Q: What does HSE06+D3 give for SbAsSe3 in No. 62?
A: The net spin moment is 0.00 μB per atom.

Q: What does Boltzmann equation in r²SCAN, with O's mass set to 200 give for V8O in No. 136 (temperature: 300, mass of: O, mass: 200.0)?
A: The r²SCAN BTE mode-averaged phonon linewidth normalized by frequency at 300 K with mass substitution on one element is 0.43 %, the relative coherence contribution to the lattice thermal conductivity at 300 K (BTE, r2SCAN, one element's mass changed) is 1.60 %, the four-phonon contribution to the total scattering rate of heat-carrying phonons at 300 K with one element's mass modified (BTE, r2SCAN) is 4.1 % and the phonon MFP at 50% κL accumulation at 300 K from the r2SCAN BTE with the atomic mass of one element modified is 34.0 nm.

Task: estimate the strained cells' levels (r²SCAN, without spin-orbit coupling) result for PS2 in No. 4.
Answer: valence-band deformation potential 1.0 eV

Q: What does GGA-PBEsol give for AcMgPb in No. 139?
A: The V/N is 31.2 Å³ per atom.

Task: estimate the r2SCAN meta-GGA result for V8Rh in R-3 (spin-orbit: if heavy).
Answer: ρ(300 K) for 8 nm × 8 nm wire (r2SCAN, SOC-corrected where applicable) 32.9 uOhm cm

Q: What does HSE06 hybrid DFT give for ScB3O6 in No. 72?
A: The calculated electronic band gap is 5.83 eV.

Task: estimate the r2SCAN meta-GGA result for Na6MnCl8 in No. 225.
Answer: highest magnetic moment on any atom 4.47 μ_B, saturation magnetisation μ_0M_s 0.00 T and min(E_non-FM) − EFM -1 meV per magnetic atom

Q: What does r²SCAN+rVV10 give for a (101)-oriented surface of In4Te in No. 87?
A: The surface energy per unit area is 0.41 J m-2.

Q: What does r2SCAN meta-GGA give for a (10-12)-oriented surface of Sc2BiSe in No. 194?
A: The surface energy per unit area is 0.71 J m-2.

Q: What does r²SCAN+U give for CrZr2O6 in No. 2?
A: The G is 109 GPa and the Young's modulus (Y) is 281 GPa.

Q: What does r²SCAN, from the optical spectrum give for Y2AgAl3 in Cm?
A: The ωp,intra is 3.32 eV.

Q: What does r2SCAN meta-GGA give for tetragonal LaOF?
A: The ΔEf is -4.16 eV atom⁻¹.
Experiment gives LaOF (R-3m) a formation enthalpy of -1211 kJ/mol (powder, 298 K, oxide melt drop solution calorimetry).

Q: What does r2SCAN meta-GGA give for WPt2 in No. 71?
A: The net spin moment is 0.00 μB per atom.

Task: estimate the r²SCAN+rVV10 result for ZnSbO2Cl in No. 11.
Answer: lattice thermal conductivity κa at 300 K from r2SCAN BTE calculations 1.31 W/(m·K), lattice thermal conductivity along the b axis at 300 K (BTE, r2SCAN) 4.28 W/(m·K), r2SCAN BTE lattice thermal conductivity along c at 300 K 4.47 W/(m·K), Λ at κ_cum/κL = 0.5 (r2SCAN phonon BTE, 300 K) 27.8 nm, directionally averaged lattice thermal conductivity κl at 300 K for a monoisotopic composition (Peierls–Boltzmann equation, r2SCAN) 3.32 W/(m·K) and r2SCAN BTE 4ph share of heat-carrying phonon scattering at T = 300 K 9.2 %

Task: estimate the r2SCAN meta-GGA result for K4MnO4 in No. 2.
Answer: ΔEf -1.72 eV atom⁻¹

Task: estimate the r2SCAN meta-GGA result for Zr3NbO in No. 127.
Answer: V/N 17.9 Å³ per atom